r²SCAN predicts that ordered PbSe$_{0.75}$Te$_{0.25}$ (space group R3m) has a volume per atom of 39.9 A^3/atom.
r²SCAN+rVV10 predicts that ordered SnSSe$_{0.5}$Te$_{0.5}$ (space group P3m1) (lattice fixed to that of Ti$_2$S$_2$SeTe) has a mean nearest-neighbor separation of 2.629 Å and a mean Sn-site bond distance (CN = 6) of 2.657 Å.
LDA gives alpha-quartz GeO$_2$ (space group P3$_1$21) ((0001) in-plane biaxial strain of +1.5%) (remark: without LO-TO splitting) a highest Γ-point phonon frequency of 869 cm⁻¹. Experimentally, unstrained GeO2 (P3121) has a highest zone-centre phonon of 960 cm⁻¹ (Raman).
rVV10 gives La$_3$H$_2$FCl$_6$ (space group Cm) a G$_H$ of 17.55 GPa, a modulus of elasticity (Hill average) of 44.32 GPa, a highest Γ-point phonon frequency of the simulation cell of 1092 cm⁻¹, a mixing energy relative to LaHCl$_2$ and LaFCl$_2$ in the R3m structure of 1.718 meV per atom and a Poisson's ratio from the Hill-averaged bulk and shear moduli of 0.263.
r²SCAN gives alpha-PbO$_2$ (space group Pbcn) (under uniaxial strain of -0.5% in the [100] direction) (remark: without LO-TO splitting) a highest Γ-point phonon frequency of 624 cm⁻¹. As measured, unstrained PbO2 (P42/mnm) has a highest zone-centre phonon of 653 cm⁻¹ (Raman).
PBEsol+DMFT gives full-Heusler Co$_2$FeAl ((001) in-plane biaxial strain of -1%) a largest long-lived d-shell local moment in the paramagnetic state of 2.531 μ_B and a largest instantaneous d-electron local moment of 2.752 μ_B.
r²SCAN predicts that BeMn$_2$O$_3$ (space group Imm2) (lattice fixed to that of BeZn$_2$O$_3$) has a mean nearest-neighbor separation of 1.737 Å and a mean Mn-site bond distance (CN = 4) of 1.988 Å.
r²SCAN gives V$_2$NSb (space group P6$_3$/mmc) a formation energy from the elements of -0.59 eV atom⁻¹.